DFT results

When GaNi<sub>2</sub>Eu (P6<sub>3</sub>/mmc, No. 194) is calculated with AM05+U, the net magnetic moment is 1.77 μB/atom.

When Co<sub>4</sub>RuNb (F-43m, No. 216) (+0.75% isotropic strain within the (111) plane) is calculated with DFT-PBEsol, the net magnetic moment is 0.98 μB/atom.

We ran hybrid DFT (HSE06) on VMnCoS<sub>4</sub> (Cm, No. 8) (moments aligned ↑↑↓) and found that its net magnetic moment is 0.11 μB/atom.

We ran TPSS on Li5IrO4 (C2/m) and found that its net magnetic moment is 0.20 μB/atom.

When CrZrSb (Pnma, No. 62) (-0.8% uniaxial deformation along [010]) is calculated with r2SCAN+rVV10, the net magnetic moment is 0.00 μB/atom.

We ran DFT-PBEsol on NdAgSeTe (R-3m) and found that its net magnetic moment is 0.75 μB/atom.

When MgCuZn2O4 (I-42m) (at 6 GPa) is calculated with DFT (r2SCAN), the net magnetic moment is 0.12 μB/atom.

When RuTiBa<sub>4</sub>O<sub>8</sub> (Cmmm, No. 65) (cell parameters taken from Sr<sub>4</sub>TiRuO<sub>8</sub>) is calculated with r2SCAN-L, the net magnetic moment is 0.14 μB/atom.

We ran DFT-PBEsol on Ti2Co3Ni2Al3 (P4mm) and found that its net magnetic moment is 0.04 μB/atom.

We ran OFR2 on MoTi<sub>2</sub>CrN<sub>4</sub> (R3m, No. 160) (cell parameters taken from CrTi<sub>2</sub>ZrN<sub>4</sub>) and found that its net magnetic moment is 0.24 μB/atom.

We ran hybrid DFT (HSE06) on CsKMoOF5 (Imm2) (-1% biaxial strain in the (010) plane) and found that its net magnetic moment is 0.11 μB/atom.

We ran DFT-PBEsol on ZnCo<sub>2</sub>Gd<sub>3</sub> (P4/mmm, No. 123) (cell parameters taken from Lu<sub>3</sub>Co<sub>2</sub>Zn) and found that its net magnetic moment is 3.45 μB/atom.

When MnN (I4/mmm, No. 139) (+1% isotropic strain within the (001) plane) is calculated with hybrid DFT (HSE06), the net magnetic moment is 0.00 μB/atom.

When Au<sub>3</sub>V (I4/mmm, No. 139) is calculated with DFT-PBEsol (remark: not the ground state), the net magnetic moment is 0.55 μB/atom.

When NiCo<sub>4</sub>Ir (P3m1, No. 156) is calculated with DFT-PBEsol, the net magnetic moment is 1.25 μB/atom.

We ran MS0 on Co<sub>2</sub>O (Pnnm, No. 58) (remark: doubtful: the cell isn't fully relaxed) and found that its net magnetic moment is 1.40 μB/atom.

When Pd<sub>3</sub>Ni<sub>4</sub>Co (Cmmm, No. 65) is calculated with DFT (LDA), the net magnetic moment is 0.67 μB/atom.

When Ga<sub>2</sub>Fe<sub>6</sub>N (P4/mmm, No. 123) (+1.6% isotropic strain within the (001) plane) is calculated with DFT-PBEsol, the net magnetic moment is 1.02 μB/atom.

We ran DFT (LDA) on 1T-VSe<sub>2</sub> (under 1.5 GPa) and found that its net magnetic moment is 0.10 μB/atom.

We ran WC on L10 NiFe (under 4 GPa) and found that its net magnetic moment is 1.53 μB/atom. Experiment gives Fe0.5Ni0.5 (alloy, Fm-3m) at ambient pressure a saturation moment per atom of 1.65 μB (magnetisation).

When AuFe<sub>2</sub>CrN (P4/mmm, No. 123) is calculated with LAK, the net magnetic moment is 1.92 μB/atom.

When Ni<sub>3</sub>Pt (I4/mmm, No. 139) (magnetic moments reversed on every other (100) plane) is calculated with DFT (r2SCAN), the net magnetic moment is 0.00 μB/atom. Experiment gives Ni0.75Pt0.25 (alloy) a saturation moment per atom of 0.44 μB.

We ran hybrid DFT (HSE06) on BiMoF<sub>6</sub> (R-3, No. 148) and found that its net magnetic moment is 0.38 μB/atom.

When Ni<sub>4</sub>Co<sub>3</sub>RuGe<sub>4</sub> (P3m1, No. 156) is calculated with DFT-PBEsol, the net magnetic moment is 0.08 μB/atom.

When FeCaSrGeO<sub>6</sub> (F-43m, No. 216) is calculated with BEEF-vdW, the net magnetic moment is 0.40 μB/atom.

We ran DFT (r2SCAN) on Pt<sub>4</sub>Fe<sub>2</sub>MoCu (P4/mmm, No. 123) (-0.75% isotropic strain within the (001) plane) and found that its net magnetic moment is 0.91 μB/atom.

We ran HSE12 on Rh5PtNi4 (P3m1) (-3.6% uniaxial strain along [0001], other dimensions held) (remark: doubtful: the cells may be in different spin or electronic states, so their differences needn't come from the stated change) and found that its net magnetic moment is 1.02 μB/atom.

We ran DFT (LDA) on TiGaCr<sub>3</sub>Se<sub>8</sub> (R3m, No. 160) (120° magnetic order) and found that its net magnetic moment is 0.00 μB/atom.

We ran DFT-PBEsol on Hf3MnCo2 (P-3m1) and found that its net magnetic moment is 0.20 μB/atom.

We ran mBEEF on MnRb<sub>3</sub>O<sub>4</sub> (I-42m, No. 121) (under 0.5 GPa) and found that its net magnetic moment is 0.25 μB/atom.

We ran DFT (LDA) on Pt<sub>7</sub>V (Fm-3m, No. 225) (remark: doubtful) and found that its net magnetic moment is 0.14 μB/atom.

When CoCuSe<sub>2</sub> (P-4m2, No. 115) is calculated with r2SCAN+SOC (remark: not the ground state), the net magnetic moment is 0.74 μB/atom.